D024 TiPd3 (space group #194) | PET-OMat-S (machine-learned potential) | mean atomic volume: 15.1 A^3/atom [experiment: TiPd3 (Pm-3m): volume 13.94 Å³/atom (diffraction)]
orthorhombic LaYO2I2 (space group #74) | r2SCAN+rVV10 | mean atomic volume: 25.1 A^3/atom
monoclinic Hg2TeO4 (space group #13) | MACE-MPA-0+D3(BJ) (machine-learned potential) | mean atomic volume: 19.9 A^3/atom
CsCl-type AlRu | MACE-MPA-0 (machine-learned potential) | mean atomic volume: 13.6 A^3/atom [experiment: volume 13.39 Å³/atom (diffraction)]
tetragonal Fe3Co2 (space group #139) | MEAM (force field) | mean atomic volume: 11.7 A^3/atom
CsGaTe2 (space group C2/c) | PET-OMat-S+D3(BJ) (machine-learned potential) | mean atomic volume: 39.7 A^3/atom
monoclinic NiPt3GeSi3 (space group #6) | GGA-PBE | mean atomic volume: 15.0 A^3/atom
monoclinic Sc2AlN3 (space group #11) | LDA | mean atomic volume: 10.0 A^3/atom